| Formula | Space group | System | Theory | Remark | Result | experiment |
|---|---|---|---|---|---|---|
| VHfCN | P4/mmm | - | RPBE | doubtful | maximum spin magnetic moment on a single atom 1.205 Bohr magnetons | - |
| CuAu-I-type Ga2AsSb | - | ε_[001] = +1.5%, uniaxial | PBE | - | V/N 27 Å3/atom | - |
| HgZnSeTe | P3m1 | - | r2SCAN | - | V/N 29 Å3/atom | - |
| orthorhombic SiS2 | Ibam | - | PET-OMAD-S+D3(BJ) (machine-learned potential) | - | formation energy per atom -0.8 eV per atom | formation enthalpy -250.6 kJ/mol, or -0.8658 eV/atom (298 K) |
| LaMn2Si2 | I4/mmm | - | WC | - | magnetic moment per atom 0.7 μB/atom | net moment 0.688 μB/atom (give or take 0.08, the ferromagnetic component of a canted order, at 3 K, by neutron diffraction, on a powder) |
| Ru5NiGe3Si3 | Imm2 | - | SevenNet-l3i5 (machine-learned potential) | - | V/N 13 Å3/atom | - |
| TaNbN2 | P-6 | +3% biaxial strain in the (0001) plane | PBEsol | - | (0001) out-of-plane strain -1.259 % | - |
| ScBiAl2O6 | R32 | - | PBEsol | - | calculated band gap 2.4 eV | - |
| high quartz (SiO2) | - | (10-10) biaxial strain, ε = +1% | MACE-MPA-0 (machine-learned potential) | - | ΔE vs. the undeformed cell 1.877 meV atom⁻¹; average of the two in-plane principal stresses (tension taken as positive) 2.147 GPa | - |
| Sc2InGaO6 | R3 | -1.5% biaxial strain in the (10-10) plane | PBE | - | conduction-band effective mass 0.44 m_e | - |
| TiCoAgAl | P4mm | -3.6% biaxial strain in the (001) plane, other dimensions held | PBEsol | - | mean nearest-neighbour distance 2.493 Å; shortest bond length from Al to its first coordination sphere 2.398 Å; longest Al–neighbour distance in the first coordination sphere 2.961 Å | - |
| HfSnSi2O8 | Immm | - | PBE | without LO-TO splitting | highest phonon wavenumber at q = 0 (without LO–TO splitting) 839 cm^-1 | - |
| ScInGa2O6 | P3m1 | (0001) biaxial strain, ε = +1% | PET-OMat-S+D3(BJ) (machine-learned potential) | - | ΔE vs. the undeformed cell 2.566 meV atom⁻¹; average of the two in-plane principal stresses (tension taken as positive) 3.431 GPa | - |
| In2Al2AsSb3 | Pmm2 | (100) biaxial strain, ε = -1.6% | PBEsol | - | conduction-band effective mass 0.06 m_e | - |
| L10 CuNi | P4/mmm | ε_[100] = +3%, uniaxial | PET-MAD-S 1.6 (machine-learned potential) | - | minimum optical phonon frequency ω_min at the Γ point (imaginary modes negative) 216.5 cm^-1 | - |
| Hf2WTiO8 | Pm | -0.8% biaxial strain in the (001) plane | PBEsol | - | V/N 12 Å3/atom | - |
| AlB3N4 | P-43m | - | PBE | - | calculated direct band gap 3.600 eV | - |
| SrCaNb2O6 | P4/mmm | - | LDA | - | density 5.433 g cm⁻³; mean nearest-neighbour distance 2.148 Å; unit-cell parameter a 5.619 Å; length of lattice vector c 3.964 Å; average distance from the Nb site to its 6 nearest neighbors 1.985 Å | - |
| Ba4Zr3SnO12 | P4/mmm | - | PBEsol | - | minimum optical phonon frequency ω_min at the Γ point (imaginary modes negative) 58.87 cm^-1 | - |
| NbS2 | - | sheet, +3% uniaxial strain in its plane, at right angles to a shortest lattice vector | PBEsol | - | calculated band gap 0.0 eV | - |
| CdZn2O3 | Imm2 | - | PET-OMAD-S (machine-learned potential) | - | V/N 13 Å3/atom | - |
| Al2AsSb | R3m | -1% uniaxial strain along [11-20] | PBE0 | - | calculated direct band gap 1.714 eV | - |
| ScGaP2O8 | P-4 | - | revPBE | - | V/N 18 Å3/atom | - |
| VPdTe2S2 | P2/m | - | PET-OMat-S (machine-learned potential) | - | formation energy per atom -0.4 eV per atom | - |
| cubic SrTiO3 | Pm-3m | -0.8% uniaxial strain along [111] | PBEsol | without LO-TO splitting | highest phonon wavenumber at q = 0 (without LO–TO splitting) 541 cm^-1 | unstrained SrTiO3 (cubic perovskite, Pm-3m): highest zone-centre phonon 544 cm⁻¹ (single crystal, 300 K, infrared ellipsometry) |
| InSe | - | 2D sheet | r2SCAN | - | E_vac − E_VBM 6.2 eV | - |
| LuNbO4 | P-4m2 | - | PBEsol | doubtful: it includes the strain energy of another functional's geometry | formation energy per atom -3.0 eV per atom | - |
| AgInBi | Imm2 | ε = +2% along [010], all other strain components zero | PBE+D3(BJ) | doubtful | ΔE vs. the undeformed cell 1.929 meV atom⁻¹ | - |
| InGaZnO4 | R3m | (0001) biaxial strain, ε = +0.8% | PET-MAD-S 1.6 (machine-learned potential) | - | ΔE vs. the undeformed cell 1.208 meV atom⁻¹; average of the two in-plane principal stresses (tension taken as positive) 2.100 GPa | - |
| NiAs-type ZrTe | P63/mmc | - | MACE-MPA-0 (machine-learned potential) | - | formation energy per atom -0.9 eV per atom | - |
| Ruddlesden-Popper Sr2ZrO4 | I4/mmm | +0.8% biaxial strain in the (001) plane | PET-MAD-S 1.6 (machine-learned potential) | - | V/N 16 Å3/atom | - |
| Y2TiAlO6 | Fm-3m | - | SevenNet-0 (machine-learned potential) | without LO-TO splitting | highest phonon wavenumber at q = 0 (without LO–TO splitting) 810 cm^-1 | - |